Computed values

Formula & Symmetry & Case & Theory & Remark & Calculated electronic band gap [eV] & observed \\
\hline
trigonal Zr₃S₄Te₂ & P-3m1 & +1% biaxial strain in the (0001) plane & LDA+SOC & - & 0.00 & - \\
Ca4AsBiO & I4mm & - & r2SCAN & - & 1.45 & - \\
cubic Sc₆In₂O & Fm-3m & - & r2SCAN & - & 0.00 & - \\
Zr2As2O & C2/m & - & LAK & - & 0.00 & - \\
monoclinic ordered In₀.₅Ga₀.₂₅Al₀.₂₅P & Cm & - & M06 & - & 2.25 & In0.5Ga0.25Al0.25P (alloy, F-43m): band gap = 2.25 eV (disordered alloy, at direct-indirect crossover composition) \\
AlIn3N4 & P-43m & - & PBEsol & - & 0.48 & - \\
periclase (magnesium monoxide) & - & +0.8% uniaxial strain along [110] & QSGW & - & 8.90 & unstrained MgO (rock-salt, Fm-3m): band gap = 8.0 eV (approximate value) \\
orthorhombic PdAgO₂ & Pmmm & -2% biaxial strain in the (001) plane & LDA & - & 0.00 & - \\
monoclinic SrMg₄SO₄ & C2/m & - & HSE06 & - & 3.19 & - \\
monoclinic AgCuGa₂Te₃S & Cm & +3% biaxial strain in the (001) plane & HSE06 & - & 0.45 & - \\
cubic Ir₂AlSi & Fm-3m & - & LDA & - & 0.00 & - \\
orthorhombic ordered AgNa₀.₅Li₀.₅ZnSe₂ & C222 & on the lattice of K2NaLiZn2Se4 & PBEsol & - & 0.00 & - \\
monoclinic LiCuP₂ & C2/m & - & HSE06 & - & 0.69 & - \\
orthorhombic tungsten triselenide & Pbcm & - & HSE06 & - & 0.45 & - \\
monoclinic Sc₆Bi₂SbS₃ & C2/m & -1.6% uniaxial strain along [010] & HISS & - & 0.00 & - \\
VMo2 & C2/m & - & LDA & - & 0.00 & - \\
trigonal CsZnBiF₆ & P312 & -1.5% biaxial strain in the (10-10) plane, other dimensions held & HSE06 & - & 5.92 & - \\
trigonal Ti₂AgAl₃ & P3m1 & - & vdW-DF-C09 & - & 0.00 & - \\
rhombohedral SrGeF & R-3m & - & M11-L & - & 0.21 & - \\
HfSnO4 & Cmmm & -1.5% biaxial strain in the (001) plane & r2SCAN & - & 3.18 & - \\
RbSrBi & P4/nmm & - & HLE17 & - & 1.32 & - \\
rhombohedral ordered CdS₀.₂Se₀.₆Te₀.₂ & R3m & at 4 GPa & WC & doubtful: the gap is so narrow that the bands may be crossed or inverted & 0.10 & - \\
hexagonal CaCuGe & P6₃/mmc & - & LDA & doubtful: it relaxed to a cell whose proportions differ from the given one's by over 8% & 0.00 & - \\
wolframite-type zinc molybdenum oxide & - & -4.5% biaxial strain in the (100) plane, other dimensions held & DD-RSH-CAM & - & 4.63 & unstrained ZnMoO4 (wolframite, P2/c): band gap = 3.22 eV \\
Ba2Cd2O2SeTe & P3m1 & - & optB88-vdW & - & 0.81 & - \\
TeSe2 & C2 & - & GAM & - & 0.71 & - \\
tetragonal Ag₂HgGeTe₄ & I-4 & +1.5% biaxial strain in the (001) plane & r2SCAN+D3(BJ)+SOC & - & 0.00 & - \\
orthorhombic MoRu & Pmmn & - & optB88-vdW & - & 0.00 & Mo0.5Ru0.5 (alloy): band gap = 0 eV (a metal, no gap) \\
orthorhombic ordered Sc₀.₆In₀.₄N & Immm & - & LDA & - & 1.05 & - \\
orthorhombic Ba₂WO₅ & Pnma & +3% uniaxial strain along [001] & LDA & - & 2.74 & unstrained Ba2WO5 (Pnma): band gap = 3.9 eV (powder, UV-vis diffuse reflectance) \\
tetragonal Ti₂SiC & P4/mmm & - & TPSS & - & 0.00 & - \\
cubic CaYCuAg & F-43m & on the lattice of CaYAuAg & rev-vdW-DF2 & - & 0.00 & - \\